First-principles data

TiRu3Al6 (space group Amm2), +1% biaxial strain in the (010) plane | r²SCAN | DOS within ~0.2 eV of E_F: 0.349 states/eV per atom | energy difference ΔE with respect to the unstrained lattice: 2.894 meV atom⁻¹ | mean biaxial stress (tension positive): 3.176 GPa
Co2 Ni1 Pt1 (space group C2/m, No. 12) | GGA-PBEsol | DOS within ~0.2 eV of E_F: 1.060 states/eV per atom | mean carrier speed at the Fermi energy: 2.956 10⁵ m/s | spin polarization ratio near the Fermi energy: -67.43 % | largest atomic spin magnetic moment: 1.748 Bohr magnetons | Drude ħω_p (rms average over x, y and z): 5.842 eV | (ρλ)_avg over directions: 7.050 10⁻¹⁶ Ω m²
8H-silicon carbide, +1.6% uniaxial strain along [1-100], other dimensions held | GFN1-xTB (tight binding) | CBM effective mass: 0.53 m0; vs lab value: unstrained SiC (α, wurtzite, P63mc): electron mass 0.6 m_e
cadmoselite (cadmium selenide) | r²SCAN | T_m: 1383 K; vs lab value: melting point 1512 K (hexagonal, point group 6mm, single crystal)
Pb2TiZrO6 (space group P4/mmm) | SevenNet-0 (machine-learned potential) | average volume per atom: 13.8 Å³/atom
Hf1 Pt1 S4 (space group P2/m, No. 10), +1% uniaxial strain along [100] | MACE-MPA-0+D3(BJ) (machine-learned potential) (remark: without LO-TO splitting) | highest Γ-point phonon frequency: 339 cm⁻¹
C5 Cr1 Ta4 (space group R3̄m, No. 166) | GGA-PBEsol | a-axis length: 3.125 Å | cell length c: 37.22 Å | D_calc: 13.23 g/cc | mean NN distance: 2.175 Å | smallest first-neighbour distance of carbon: 2.103 Å | longest C bond length in the first coordination shell: 2.233 Å
Ba3 O9 Ti2 Zr1 (space group Cmm2, No. 35), -0.8% biaxial strain in the (100) plane | rigid-ion Morse (force field) (remark: doubtful) | average volume per atom: 13.3 Å³/atom
Ag2 K1 P1 S4 (space group I4̄2m, No. 121), on the lattice of KAg2SbS4 | PET-OMAD-S (machine-learned potential) | softest optical mode frequency at q = 0 (negative if unstable): 20.78 cm⁻¹
Al1 La2 O6 Ru1 (space group I4/m, No. 87) | MACE-MPA-0 (machine-learned potential) (remark: without LO-TO splitting) | highest Γ-point phonon frequency: 631 cm⁻¹
Al5 As4 P1 (space group I4̄m2, No. 119), on the lattice of Ga5PAs4 | GGA-PBE | mean NN distance: 2.462 Å | mean bond length between the Al site and its 4 nearest neighbours: 2.468 Å
chromium orthovanadate (space group P4̄2₁m, No. 113) | r²SCAN | largest atomic spin magnetic moment: 2.614 Bohr magnetons; vs lab value: CrVO4 (Cmcm): ordered moment 2.1 μB (for Cr, 4.2 K)
B1 Cu1 Ga1 Te4 (space group I4̄, No. 82) | AM05 | average volume per atom: 25.9 Å³/atom
NiI2, sheet | SCAN (remark: not the ground state) | VBM depth below vacuum: 5.68 eV
Cu (space group Fm-3m) | GGA-PBE | a-axis length: 3.641 Å | D_calc: 8.747 g/cc | mean NN distance: 2.574 Å | smallest first-neighbour distance of copper: 2.574 Å | longest Cu bond length in the first coordination shell: 2.574 Å; vs lab value: a = 3.617 Å (diffraction), density 8900 kg/m³, or 8.9 g/cm³ (300 K)
titanium monophosphide (space group Fm3̄m, No. 225), started as rocksalt | AM05 | DOS within ~0.4 eV of E_F: 0.615 states/eV per atom